Calculated properties

Heusler Co2TiAl
functional: DFT (PBE)
maximum local magnetic moment: 0.63 μ_B
Js: 0.23 T
absolute spin polarisation at the Fermi level: 99 %
energy advantage of parallel spin alignment over the best alternative arrangement: 14 meV per magnetic atom
experiment: ordered moment 0.35 μB (for Co), saturation moment per atom 0.175 μB (L2_1)